Q: What does PBE give for monoclinic Sn₄S₅Te₂Se (Cm)?
A: The bulk modulus B_0 is 31 GPa.

Q: What does PBEsol give for monoclinic InGaAl₄N₆ (Cm)?
A: The bulk modulus B_0 is 186 GPa.

Task: estimate the PET-OMat-S (machine-learned potential) result for orthorhombic CoCuGe₂ (Pmn2₁).
Answer: bulk modulus B_0 120 GPa

Q: What does SevenNet-0 (machine-learned potential) give for corundum-type Ga₂O₃?
A: The bulk modulus B_0 is 202 GPa.
In experiments on Ga2O3 (R-3c), the bulk modulus is 220 GPa (powder, synchrotron X-ray diffraction in a diamond-anvil cell).

Task: estimate the PBEsol result for Sc2AsPO8 (I-4m2).
Answer: bulk modulus B_0 160 GPa

Task: estimate the SevenNet-0 (machine-learned potential) result for monoclinic InGa₄AlSb₆ (Pm).
Answer: bulk modulus B_0 41 GPa

Q: What does MACE-MPA-0 (machine-learned potential) give for PdNi3GeSi (P21/m)?
A: The bulk modulus B_0 is 170 GPa.

Q: What does MACE-MPA-0 (machine-learned potential) give for triclinic Na₇LiB₄O₁₀ (P1)?
A: The bulk modulus B_0 is 46 GPa.

Q: What does SevenNet-0+D3(BJ) (machine-learned potential) give for rhombohedral Cs₂HF (R3̄m)?
A: The bulk modulus B_0 is 12 GPa.

Task: estimate the PBEsol result for monoclinic YNbO₄ (P2/c).
Answer: bulk modulus B_0 161 GPa

Task: estimate the PET-OMAD-S (machine-learned potential) result for orthorhombic SrCa₃Si₈ (C222).
Answer: bulk modulus B_0 60 GPa

Task: estimate the MACE-MPA-0 (machine-learned potential) result for monoclinic InGaO₃ (C2/m).
Answer: bulk modulus B_0 124 GPa

Q: What does PET-MAD-S 1.6 (machine-learned potential) give for Mg3Cd3S3TeSe2 (P31m)?
A: The bulk modulus B_0 is 51 GPa.

Q: What does LDA give for cubic Al₄As₃P (P4̄3m)?
A: The bulk modulus B_0 is 79 GPa.

Task: estimate the MACE-MPA-0+D3(BJ) (machine-learned potential) result for orthorhombic GeSiO₄ (Cmmm).
Answer: bulk modulus B_0 258 GPa

Q: What does PBE+D3(BJ) give for Ta2W2O11 (R-3m)?
A: The bulk modulus B_0 is 52 GPa.

Q: What does PET-OMAD-S+D3(BJ) (machine-learned potential) give for monoclinic HfSn₂S₆ (C2/m)?
A: The bulk modulus B_0 is 42 GPa.

Task: estimate the PET-OMat-S (machine-learned potential) result for monoclinic Be₂CdZnTe₄ (Cm).
Answer: bulk modulus B_0 47 GPa

Task: estimate the MACE-MPA-0 (machine-learned potential) result for monoclinic VCo₂NiSi₂ (P2₁/m).
Answer: bulk modulus B_0 195 GPa

Q: What does RPBE give for cubic Na₃AgI₄ (P4̄3m)?
A: The bulk modulus B_0 is 12 GPa.

Q: What does LDA give for rhombohedral GeBiSbTe₄ (R3m)?
A: The bulk modulus B_0 is 43 GPa.

Task: estimate the MACE-MPA-0 (machine-learned potential) result for La2PtAlSi2 (Imm2).
Answer: bulk modulus B_0 81 GPa

Task: estimate the PET-OMat-S (machine-learned potential) result for monoclinic Be₆Te₅Se (Cm).
Answer: bulk modulus B_0 58 GPa

Q: What does PBE give for rhombohedral Sc₃In₂GaN₆ (R3)?
A: The bulk modulus B_0 is 134 GPa.